Simulation summary

Compound; Symmetry; System; Theory; Remark; Result; lab value
HfTi₂N; Cmmm; -; mBEEF; -; density of states within about 0.4 eV of the Fermi energy 0.514 states/eV per atom; -
Co₄V₂SiGe₃; Amm2; -; r²SCAN; -; "density of states within about 0.4 eV of the Fermi energy 0.845 states/eV per atom; spin polarisation near the Fermi level 1.65 %; max. atomic spin moment ms 2.260 μB; Co₂VSi₂–Co₂VGe₂ mixing energy (I4/mmm endmembers as reference) -1.340 meV atom⁻¹"; -
In₄GaAs₃Sb₂(112̄0) surface; R3m; 6.6 Å film; PBEsol; -; IP 4.8 eV; -
ecandrewsite (zinc metatitanate); -; Au(Zn) center, 1 in 8; r2SCAN+D3(BJ)-ATM; -; "net μ_spin per cell 1 μB; max. atomic spin moment ms 0.494 μB"; -
Mg₃CdO₄; Pmn2₁; Ga(Cd) center, 1 in 4; PBEsol; -; ΔE_sub -0.8 eV; -
BaPdI₄O₁₂; P1; V(O)× center (site 9 of 12), 36-atom cell; HSE06; -; "mean outward displacement of first-shell atoms from the defect site -0.001 angstrom; maximum change in position of a host atom 0.320 angstrom"; -
sulphur; P3₂; Co(S) center (site 2 of 2), 1 in 27; r2SCAN+rVV10; -; "net μ_spin per cell 3 μB; max. atomic spin moment ms 2.204 μB"; -
Ga₂AlAs₃; C222₁; Zn(Ga) center (site 1 of 2), 1 in 8; r²SCAN; -; ΔE_sub 0.9 eV; -
Al₅GaS₆; Cm; -; LDA; doubtful: it includes the strain energy of another functional's geometry; GaS–AlS mixing energy (C2/m endmembers as reference) -1.388 meV atom⁻¹; -
ZrSn₃O₈; Immm; -; HSE06; -; ΔEf -2.2 eV atom⁻¹; -
Cr4AuGaC2; P-6m2; (11-20) surface, 4.3 Å film; PBEsol; -; "mean nearest-neighbour (NN) spacing 2.054 angstrom; film thickness t from the outermost nuclear positions 3.073 angstrom; minimum distance between any two atoms 1.852 angstrom"; -
TaPdZn2; P4/mmm; -; r²SCAN; -; volume 15 Å³ per atom; -
La₂Y₂BiSb; Imma; -; r2SCAN+D3(BJ)+SOC; -; "density of states within about 0.4 eV of the Fermi energy 0.895 states/eV per atom; LaYBi–LaYSb mixing energy (P4/nmm endmembers as reference) 1.731 meV atom⁻¹"; -
CsAgBr₂; -; film with its surfaces parallel to the (100) planes, about 10 Å thick, with Li for the outermost Ag; HSE06; -; calculated lowest direct band-gap energy E_dir 4.429 eV; -
chromium gallium carbide; R3m; -; PBEsol; -; "elastic stiffness constant C13 131.1 GPa; elastic stiffness constant C33 377.7 GPa; elastic stiffness constant C44 146.7 GPa; polycrystalline Poisson's ratio ν (Hill average) 0.226; polycrystalline P-wave velocity 7.404 km/s; transverse sound velocity vt of the polycrystalline aggregate 4.406 km/s"; -
Hf3Zr2S2Se8; Cm; -; r2SCAN+rVV10; doubtful; electron effective mass m* 0.52 m_e; -
ErPd₂Sn; -; film with its surfaces parallel to the (110) planes, about 9 Å thick; PBEsol; doubtful; "density of states within about 0.2 eV of the Fermi energy 2.119 states/eV per atom; spin polarisation near the Fermi level -76.98 %"; -
Ba₂In₅Al₃; P4̄m2; -; r²SCAN; -; volume 28 Å³ per atom; -
Mg₂CdZn₃O₆; Pm; Cdᵢ× center, 24-atom cell; DD-RSH-CAM; -; calculated occupied-unoccupied gap 2.063 eV; -
MgSc₇Rh₂Ag₆; I4mm; -; HSE06; -; calculated electronic band gap 0.0 eV; -
ScAg₃Zn₈; P3m1; -; r²SCAN; -; calculated electronic band gap 0.0 eV; -
Sc₂GeN(101̄0) surface; P6₃/mmc; 13.9 Å film; r²SCAN; -; "mean nearest-neighbour (NN) spacing 2.333 angstrom; film thickness t from the outermost nuclear positions 12.82 angstrom; minimum distance between any two atoms 2.129 angstrom"; -
TiCo3Al2; P4/mmm; -; PBEsol; -; "density of states within about 0.2 eV of the Fermi energy 0.606 states/eV per atom; spin polarisation near the Fermi level 18.10 %; max. atomic spin moment ms 0.377 μB; GH 87.51 GPa; E_Hill 227.3 GPa; elastic stiffness constant C11 257.0 GPa"; -
baddeleyite-type hafnium dioxide; -; Sn(Hf) center, 1 in 8; DD-r2SCANH; -; "calculated widest gap in the density of states around EF 6.156 eV; calculated occupied-unoccupied gap 6.156 eV"; undoped HfO2 (P21/c): band gap 5.9 eV